DFT results

Crystal	Symmetry	System	Method	Remark	Result	experiment
In2SnO5	Pnma	-	PBEsol	-	density ρ 6.295 g/cm^3; average distance from each atom to its closest neighbor 2.023 angstrom; unit-cell parameter a 8.728 angstrom; b lattice parameter 7.161 angstrom; c-axis length 7.232 angstrom; mean first-shell distance at the In site 2.153 angstrom	-
NiAs-type SnCu	P63/mmc	-	r2SCAN+SOC	-	V/N 18.6 Å³ per atom	volume = 19.33 Å³/atom (diffraction)
ScAlO3	R-3	R3 order with 57% unlike pairs	rigid-ion Morse (force field)	-	E − E(R3c ordering) -8.594 meV atom⁻¹	-
BaFeHfO4	I4mm	-	PET-OMat-S (machine-learned potential)	without LO-TO splitting	highest Γ-point phonon frequency 647 cm^-1	-
Sb2RuCoO6	P4mm	-	rev-vdW-DF2	-	unit-cell parameter a 3.747 angstrom; c-axis length 9.156 angstrom; density ρ 6.454 g/cm^3; average distance from each atom to its closest neighbor 1.989 angstrom; smallest first-neighbour distance of cobalt 1.872 angstrom; distance from cobalt to the furthest atom in its first coordination sphere 2.029 angstrom	-
WZ InP	-	[1-100] axis strained uniaxially by -0.8%	SevenNet-l3i5 (machine-learned potential)	-	lowest zone-center optical phonon frequency (negative if imaginary) 69.44 cm^-1	-
CuO	Fm-3m	-	PBE	-	density of states N(E) averaged over approximately EF ± 0.2 eV 0.766 states/eV per atom; average electron speed at the Fermi level 4.485 10⁵ m/s	-
GeSSe	P3m1	keeping the SnSSe lattice	PBE+D3(BJ)	-	average distance from each atom to its closest neighbor 2.564 angstrom; average nearest-neighbor distance at the 6-coordinate Ge site 2.577 angstrom	-
Ba2FeNbO6	Pmm2	-	WC	-	theoretical energy band gap 0.00 eV	-
WMoSe4	Pmma	+3% biaxial strain in the (100) plane, other dimensions held	MACE-MPA-0+D3(BJ) (machine-learned potential)	-	E_strain 26.73 meV atom⁻¹; mean in-plane normal stress in the tension-positive convention 6.495 GPa	-
ordered Ge0.25Si0.75	R3m	(0001) in-plane biaxial strain of +2.4%	SCAN	-	theoretical minimum direct energy gap 0.858 eV	-
Nb2MoWS8	-	atomically thin sheet, biaxial in-plane strain ε = -1%	PET-OMat-S (machine-learned potential)	-	E_strain 2.864 meV atom⁻¹; average in-plane stress (tensile positive) -1.496 N/m	-
ScB2N3	Fmm2	-	MACE-MPA-0 (machine-learned potential)	doubtful: it includes the strain energy of another functional's geometry	E_f -0.90 eV atom⁻¹	-
VSnTe4	P3m1	collinear AFM, moments changing sign from one (0001) plane to the next	LDA	-	theoretical energy band gap 0.00 eV	-
SrBiTe2F	-	atomically thin sheet	LDA	-	VBM depth below vacuum 5.47 eV	-
Fe2Co3Ni3	P4mm	-	r2SCAN	-	magnetic moment per atom 1.62 μB per atom	-